DFT results

crystal  space group  functional  calculated bandgap energy [eV]  measured
Ba4Nb3O12  P63mc  hybrid DFT (HSE06)  0.0  -
AgMg₂AlTe₄  I4̄2m, No. 121  hybrid DFT (HSE06)  2.7  -
Ba₄YCu₃O₉  Pm3̄n, No. 223  hybrid DFT (HSE06)  0.0  -
RbPuBr₅  C2/c, No. 15  hybrid DFT (HSE06)  2.0  -
rhombohedral YOF  R-3m  GW (G₀W₀@r2SCAN)  7.6  band gap 7.2 eV (powder)
C₉H₈N₄  P2₁, No. 4  r2SCAN+rVV10  2.2  -
Mg₈RhIr₂  Immm, No. 71  DFT (r2SCAN)  0.0  -
LaPd8Bi2  Immm  DFT (r2SCAN)  0.0  -
BaLa2TeO7  P21/c  hybrid DFT (HSE06)  5.0  -
BaCaZnBi₂  Cmc2₁, No. 36  GW (G₀W₀@HSE06)  0.6  -
ReO3-type UO₃  -  hybrid DFT (HSE06)  3.2  band gap 2.17 eV (experimental value quoted from Idriss)
SrGa₃  P6₃/mmc, No. 194  DFT (r2SCAN)  0.0  -